Formula; Symmetry; Case; Theory; Remark; Result; measured
CoAlCl5; C2/c; -; r²SCAN+U; -; volume 25 Å³/atom; -
CdNi4Mn7F24; P2; -; r²SCAN+U; -; "density 4.40 g/cm³; energy above competing phases 13 meV/atom"; -
Rb3NaW2O8; P-3m1; -; r2SCAN meta-GGA; -; net moment 0.0 μB/atom; -
KCaAs; F-43m; -; r²SCAN+rVV10; -; volume 32 Å³/atom; -
HfGeTe; P4/nmm; -; r2SCAN meta-GGA; -; energy of formation -0.8 eV/atom; -
Rb2NaIrH6; Fm-3m; -; r²SCAN+rVV10; -; net moment 0.0 μB/atom; -
NdRh6InB2; P4/mmm; -; r2SCAN meta-GGA; -; "density 10.27 g/cm³; states at Fermi level 0.623 per eV per atom"; -
MnCo4Ga3; Im-3m; -; DFT (PBE); -; "density 8.75 g/cm³; energy above competing phases 13 meV/atom; cohesive energy 4.21 eV/atom; states at Fermi level 0.64 per eV per atom"; -
Na5Mg3Mn2Se10; C2/m; -; r2SCAN meta-GGA; the magnetic order is undecided; "largest atomic moment 3.36 μB; magnetisation 0.15 T; size of the spin polarisation at Fermi level 4 %; lead of parallel spins over the best other order 2 meV per magnetic atom"; -
HfIn; P4/mmm; non-spin-polarized; r2SCAN meta-GGA; -; volume 21 Å³/atom; -
Ni6Fe3Si3O16; R3m; -; r2SCAN meta-GGA; the magnetic order is undecided; "largest atomic moment 3.70 μB; magnetisation 0.69 T; size of the spin polarisation at Fermi level 100 %; lead of parallel spins over the best other order -96 meV per magnetic atom"; -
Cs3K4Pb8; R-3m; -; r2SCAN meta-GGA; -; energy of formation -0.3 eV/atom; -
K3Ac2Te4I; P21/m; -; r²SCAN+rVV10; -; net moment 0.0 μB/atom; -
Cs4Sn5; I4mm; -; r2SCAN meta-GGA; -; net moment 0.0 μB/atom; -
monobromosilane; Cmc21; -; rev-vdW-DF2; -; volume 17 Å³/atom; -
InOBr; Pmmn; -; vdW-DF3-opt2; -; "density 5.43 g/cm³; energy above competing phases -1 meV/atom"; -
Cu2CoCl4; I-42m; -; r²SCAN+U fit to orders, Monte Carlo; -; Néel temperature by the fit to orders 1 K; -
ThMnRhSi2; P42/mmc; -; r2SCAN meta-GGA; -; "largest atomic moment 3.26 μB; magnetisation 0.00 T; size of the spin polarisation at Fermi level 0.0 %; lead of parallel spins over the best other order -90.9 meV per magnetic atom"; -
CuFeBr4; P-42c; -; r²SCAN+U+rVV10; -; "density 4.38 g/cm³; energy above competing phases 69 meV/atom"; -
Si3P2S6; I-43m; -; r²SCANh; -; calculated band gap 3.8 eV; -
dirubidium manganese tetrafluoride; I4/mmm; -; r²SCANh; -; energy of formation -3.0 eV/atom; -
Ba3CeTe7; Imm2; -; r²SCAN+rVV10; -; volume 38 Å³/atom; -
Y4Ir3; I-43d; -; r2SCAN meta-GGA; -; volume 22 Å³/atom; -
Zn3Ga2Te6; C2; -; HSE06 hybrid DFT; -; calculated least direct gap 1.55 eV; Zn3Ga2Te6 (alloy, F-43m): band gap = 1.53 eV (300 K, handbook value)
orthorhombic potassium calcium trichloride; -; -; r2SCAN meta-GGA; -; calculated least direct gap 6.38 eV; -
δ-YPS; Pnma; -; r2SCAN meta-GGA; -; net moment 0.0 μB/atom; -
LaMn2SiN; Cmcm; -; r2SCAN meta-GGA; -; net moment 0.0 μB/atom; -
FeGaO3; R3m; -; r²SCAN+U; -; volume 11 Å³/atom; -
Pb2TiTcO6; Fm-3m; -; r²SCAN+rVV10; -; volume 12 Å³/atom; -
potassium azide; P2/m; -; r²SCAN+rVV10; -; net moment 0.0 μB/atom; -
YMnB4; Cmmm; -; r2SCAN meta-GGA; -; volume 10 Å³/atom; -
RbYO2; R-3m; -; r²SCAN+rVV10; -; calculated least direct gap 4.27 eV; -